First-principles data

When tetragonal LaNi2B2C (lanthanum nickel borocarbide) (I4/mmm, tetragonal) is calculated with r2SCAN meta-GGA, the computed band gap is 0.00 eV.
When Ga3InSb4 at a strain of −2% is calculated with DFT (PBEsol), the energy above the binaries is 13.3 meV per atom.
When rhombohedral BiSCl (bismuth sulfide chloride) (R-3m, rhombohedral) is calculated with r²SCAN+rVV10, the volume is 26.1 Å³ per atom. Experiment gives BiSCl (Pnma) a volume of 25.79 Å³/atom (diffraction).
When rhombohedral Rb3Cu3Sb2 (R-3m, rhombohedral) is calculated with r²SCAN+rVV10, the net magnetic moment is 0.00 μB per atom.
We ran our DFT code (PBEsol) on Al2O3: the α-Al2O3(0001) surface with 1 F, 1 O and 1 H added, structure 602005 and found that its energy from the start is -1.13 eV.
When tetragonal ZrTiGe (I4/mmm, tetragonal) is calculated with r²SCAN+rVV10, the density is 6.47 g/cm³, the energy above competing phases is -40 meV/atom, the cohesive energy is 5.82 eV/atom and the states at Fermi level is 0.45 per eV per atom.
We ran r2SCAN meta-GGA on monoclinic Ho2ScNi2 (C2/m, monoclinic) and found that its density is 7.94 g/cm³, its energy above competing phases is 23 meV/atom and its states at Fermi level is 0.87 per eV per atom.
We ran HSE06 hybrid DFT on TlCdCl3 (Pnma) and found that its computed band gap is 4.01 eV.
We ran DFT (PBEsol) on a 20 µm, 3.7×10¹⁵ cm⁻³ doped 2H-AlGa3N4 drift layer and found that its energy above the binaries is 4.1 meV per atom.
When ⅓ CN + ⅓ H + ⅓ NH2 on diamond (111) at −2.5% strain is calculated with our DFT code (LDA), the grafting energy is 0.533 eV per site, the ionisation potential is 7.60 eV and the electron affinity is 3.45 eV.
We ran VASP (PBEsol with hybrid band edges) on MoSe2 (dopant: Nb, doping density: 10^16/cm³, growth: 1025 °C at anion share 0.6) and found that its log10 of the holes per cm³ is 15.89, its acceptor level is 0.147 eV, its log10 of the solubility per cm³ is 20.69 and its supersaturation is -1.80 eV.
We ran the study of a defect in HSE06 (on r²SCAN's structures) on P vacancy in Mg3AlP3 (P21/c) and found that its defect's donor level by HSE06, below the conduction-band bottom is 0.72 eV, its defect's acceptor level by HSE06, above the valence-band top is 2.45 eV and its distance of the anion vacancy's deepest level from a band edge, by HSE06 is 0.77 eV.
We ran r2SCAN meta-GGA on triclinic Na9Li19Si7O28 (P1, triclinic) and found that its formation energy is -2.45 eV per atom.
When lanarkite-type Pb2O(SeO4) is calculated with r2SCAN meta-GGA, the volume is 16.6 Å³ per atom.
We ran DD-r²SCANH with spin-orbit coupling on orthorhombic perovskite lanthanum scandate and found that its excess of the least direct gap over the band gap by DD-r2SCANH is 0.00 eV.
When trigonal Zr2Tl2B (P-3m1, trigonal) is calculated with r2SCAN meta-GGA, the volume is 21.1 Å³ per atom.